Computed values

Q: What does WC give for Pb2 S1 Se1 in P4/mmm?
A: The volume is 28 Å³/atom.

Task: estimate the r2SCAN result for Ag1 Li2 Sb1 in Cmcm ((001) biaxial strain, ε = +1.6%).
Answer: volume 21 Å³/atom
In experiments on unstrained Ag1 Li2 Sb1 (F-43m), the volume is 17.83 Å³/atom (diffraction).